DFT results

With PBEsol, we obtain for SrZnAsF [P4/nmm] a lowest zone-center optical phonon frequency (negative if imaginary) of 75.25 cm-1.

Calculations on ordered Hf₀.₂₅Zr₀.₇₅Se₂ [P3̄m1, no. 164] (+0.5% biaxial strain in the (0001) plane) with PBE+D3(BJ) yield an out-of-plane strain normal to (0001) of -0.195 %.

In experiments on Ni (Fm-3m), the ordered moment is 0.6 μB (for Ni, reduced to saturation at 0 K). With PBEsol, we obtain for hexagonal close-packed Ni an electronic DOS in a window of about ±0.2 eV centered on the Fermi energy of 1.963 states/eV per atom, a spin polarization ratio near the Fermi energy of -83.04 % and a largest atomic spin magnetic moment of 0.649 μB.

When Mg2Sn (Fm-3m) is measured, the highest zone-centre phonon is 221 cm⁻¹ (antifluorite, ceramic, 300 K, Raman spectroscopy). With PBE+D3(BJ), we obtain for antifluorite Mg₂Sn (remark: without LO-TO splitting) a maximum zone-center phonon frequency (no LO-TO splitting) of 219 cm-1.

Calculations on RbLuSe₂ [R3̄m, no. 166] (+3% uniaxial strain along [0001]) with PBE yield a lowest zone-center optical phonon frequency (negative if imaginary) of 56.80 cm-1.

Calculations on LuTaS₄ [P4̄m2, no. 115] with PBEsol (remark: without LO-TO splitting) yield a maximum zone-center phonon frequency (no LO-TO splitting) of 372 cm-1.

Calculations on PbCdSeTe [R3m] with HSE06 yield a calculated bandgap energy of 0.5 eV.

Calculations on Hf3TaNb2C6 [P-3m1] (+1.2% biaxial strain in the (11-20) plane) with PET-MAD-S 1.6 (machine-learned potential) yield an energy relative to the unstrained structure of 5.539 meV per atom and a half-trace of the in-plane stress tensor (compression negative) of 6.126 GPa.

With PBE+D3, we obtain for ordered In₀.₅Al₀.₅Bi [R3m, no. 160] (on the lattice of InAlSb2) a bulk modulus of 57 GPa.

Calculations on MoGa2 [P63/mmc] with PET-MAD-S 1.6 (machine-learned potential) yield a c44 of 81.90 GPa, a ν_VRH of 0.335, a polycrystalline longitudinal elastic wave velocity v_l of 5.097 km/s, an aggregate shear-wave velocity V_S of 2.540 km/s and a Debye characteristic temperature from elastic data of 333.5 K.

Calculations on GaPSe₃ [R3̄, no. 148] with r2SCAN yield a calculated bandgap energy of 0.0 eV.

Calculations on ordered Hf₀.₅Zr₀.₅S₂ [P2₁/m, no. 11] with PBEsol yield a calculated density of 5.654 g/cc, a nearest-neighbor distance averaged over all atoms of 2.545 angstrom, a lattice constant a of 6.884 angstrom, a unit cell dimension b of 3.756 angstrom, a unit cell dimension c of 9.371 angstrom and a β angle of the conventional unit cell of 105.3 °.

Calculations on RuNiSi₄ [R3̄m, no. 166] with PBE yield an electronic DOS in a window of about ±0.2 eV centered on the Fermi energy of 0.349 states/eV per atom.

With rVV10, we obtain for ZrMoS4 [P-6m2] a formation energy from the elements of -1.1 eV per atom.

With vdW-DF-C09, we obtain for InGaSbAs [R3m, no. 160] a volume per atom of 29 Å^3/atom.

With GFN1-xTB (tight binding), we obtain for Ge₂SiC [R3m, no. 160] (at 12 GPa) a volume per atom of 15 Å^3/atom.

Calculations on FeRuNi2 [Fm-3m] with MACE-MPA-0 (machine-learned potential) (remark: not the ground state) yield a lowest zone-center optical phonon frequency (negative if imaginary) of 136.3 cm-1.

Calculations on Ba₄Zr₃SnO₁₂ [Im3̄m, no. 229] with r2SCAN+rVV10 (remark: doubtful: it includes the strain energy of another functional's geometry) yield a formation energy from the elements of -3.4 eV per atom.

Calculations on Al3In [I4/mmm] (-2% biaxial strain in the (001) plane) with RPBE yield a calculated bandgap energy of 0.0 eV.

With PBE, we obtain for In₃GaP₂As₂ [P4̄m2, no. 115] a lattice constant a of 4.217 angstrom, a unit cell dimension c of 11.95 angstrom, a calculated density of 4.891 g/cc, a nearest-neighbor distance averaged over all atoms of 2.559 angstrom, a shortest P–neighbor distance in the first coordination shell of 2.582 angstrom and a longest P bond length in the first coordination shell of 2.583 angstrom.

With PBE+D3, we obtain for ordered Sn₀.₁₂₅Si₀.₈₇₅C [P3m1, no. 156] (-3% uniaxial strain along [0001]) a volume per atom of 11 Å^3/atom.

With PBE, we obtain for HfSiO₄ [Cmmm, no. 65] a m_h* (harmonic average over directions) of 1.726 m_e.

Calculations on Ca2TiZrO6 [P4/mmm] (at 4 GPa) with AM05 yield a calculated smallest direct gap of 2.483 eV.

Calculations on LiZrC4 [P-1] with PBEsol yield a DOS at E_F of 0.163 states/eV per atom.

With MACE-MPA-0 (machine-learned potential), we obtain for PbSiC₂ [P3m1, no. 156] a formation energy from the elements of 0.8 eV per atom.

With PBE, we obtain for TaNiGe [P4/nmm, no. 129] an electronic DOS in a window of about ±0.2 eV centered on the Fermi energy of 0.794 states/eV per atom.

With r2SCAN, we obtain for ordered Al₀.₂₅In₀.₇₅As [P4̄3m, no. 215] a formation energy from the elements of -0.4 eV per atom.

Calculations on MnTiO3 [R3c] (+3% biaxial strain in the (0001) plane) with r2SCAN (remark: doubtful) yield a m_h* (harmonic average over directions) of 4.945 m_e.

Calculations on Ga₇P₂As₅ [R3m, no. 160] with PET-OMat-S (machine-learned potential) yield a G_H of 40.44 GPa, a Hill-averaged Young's modulus of 100.1 GPa, a c11 of 124.3 GPa, a c12 of 36.56 GPa, a c13 of 29.03 GPa and a c33 of 133.6 GPa.

With r2SCAN+D3(BJ), we obtain for SnMgO₂ [P4mm, no. 99] a calculated density of 4.216 g/cc, a nearest-neighbor distance averaged over all atoms of 2.035 angstrom, a lattice constant a of 3.815 angstrom, a unit cell dimension c of 4.736 angstrom and an average nearest-neighbor distance at the 4-coordinate Mg site of 1.984 angstrom.

Experiment gives unstrained SrRuO3 (orthorhombic perovskite, Pnma) a saturation moment per atom of 0.32 μB (single crystal, magnetization). Calculations on SrRuO₃ [Imma, no. 74] (+1.5% biaxial strain in the (001) plane) with HSE03 yield a total magnetic moment per atom of 0.4 μB per atom.

In experiments on PbZrO3 (Pbam), the volume is 14.27 Å³/atom (100 K, diffraction). With CHGNet 0.3.0 (machine-learned potential), we obtain for PbZrO₃ [Pnma, no. 62] a volume per atom of 15 Å^3/atom.